First-principles data

* VO(AsO4) in Pnma: r2SCAN+rVV10 atomic volume 13 Å³/atom [lab value: VO(AsO4) (P21/c): volume 11.92 Å³/atom (298 K, diffraction)]
* PbCu6MnW8O32 in C2: r2SCAN+U (remark: the magnetic order is undecided) energy advantage of parallel spin alignment over the best alternative arrangement -5 meV per magnetic atom
* SbB3O6 in C2, monoclinic: HSEsol theoretical minimum direct energy gap 5.79 eV, theoretical band gap in the presence of spin-orbit coupling 5.28 eV, ρ 3.82 g/cc, E_hull (compound itself excluded from the hull) -11 meV atom⁻¹
* Sr2Th3CSb3 in P63/mcm, hexagonal: DFT-r2SCAN formation energy -0.9 eV atom⁻¹
* Tl8Al4Si2Te3Se11 in P1, triclinic: DFT-HSE06 theoretical energy band gap 1.9 eV
* La2CeYTi2O10 in Pm, monoclinic: DFT-r2SCAN ρ 5.35 g/cc, E_coh 7.02 eV atom⁻¹
* CaMnGeO4 in Pnma, orthorhombic: DFT-r2SCAN bulk modulus K 107 GPa
* baryte (barium sulfate): DFT-PBEsol shear modulus 14 GPa, Young's modulus (Y) 38 GPa [lab value: shear modulus 23.8 GPa (barite, isotropic polycrystal average), Young's modulus 57.8 GPa (barite, polycrystal, natural massive barite)]
* BaIr2As2(105) surface in I4/mmm, tetragonal: r2SCAN+rVV10 E_surf 0.9 J/m2
* SrSnO3 in I4/mmm: r2SCANh net magnetic moment μ 0.0 Bohr magnetons per atom
* ZnBeSnGeN4(110) surface in Pc, monoclinic: DFT-r2SCAN (remark: may be polar) E_surf 1.8 J/m2
* Ru2GaGe(111) surface in P4/mmm, tetragonal, sites: 2: the study of adsorption in the RPA (on RPBE's orbitals and structures) RPA site-preference energy of CO (top minus best other site) -0.57 eV
* LiBiSe2 in R-3m, rhombohedral: r2SCAN+rVV10 atomic volume 24 Å³/atom
* Mn2GeSi4O12 in P1: r2SCAN+U+rVV10 formation energy -2.6 eV atom⁻¹
* HfZr2Fe5Co in P-3m1, trigonal: DFT-r2SCAN shear modulus 82 GPa, Young's modulus (Y) 207 GPa
* La2Mn3O9 in P-3c1, trigonal: DFT-r2SCAN ρ 6.11 g/cc, E_hull (compound itself excluded from the hull) 65 meV atom⁻¹, E_coh 5.71 eV atom⁻¹
* Hf4Nb8TlSi12Sb8Te4 in Cmmm: r2SCAN+rVV10 ρ 7.72 g/cc, E_hull (compound itself excluded from the hull) 23 meV atom⁻¹, E_coh 5.26 eV atom⁻¹, electronic density of states at the Fermi level N(EF) 0.24 per eV per atom
* magnesium oxide in P63/mmc, hexagonal: DFT-HSE06 atomic volume 9 Å³/atom [lab value: MgO (Fm-3m): volume 9.34 Å³/atom (diffraction)]
* Fe3PtB in Pm-3m, (110) surface: DFT-r2SCAN (remark: perhaps lowered by a distortion) E_surf 1.4 J/m2
* (SF6)(F2) in R-3, rhombohedral, (10-17) face: r2SCAN+rVV10 E_surf 0.0 J/m2
* MgWN2 in P-6m2, hexagonal: DFT-HSE06 theoretical minimum direct energy gap 2.12 eV, theoretical band gap in the presence of spin-orbit coupling 1.17 eV
* neodymium aluminate in R-3c, rhombohedral, start: r²SCAN: G0W0@r2SCAN (remark: 4f levels left out) lowest direct QP gap from one-shot GW starting from r2SCAN 6.74 eV, Eg,dir − Eg (G0W0 on r2SCAN) 0.09 eV
* SrLa2Ni9In6 in P6/mmm, hexagonal: DFT-r2SCAN theoretical energy band gap 0.0 eV
* SrLaSc3RuSn2 in P4/mmm, tetragonal: DFT-r2SCAN formation energy -0.7 eV atom⁻¹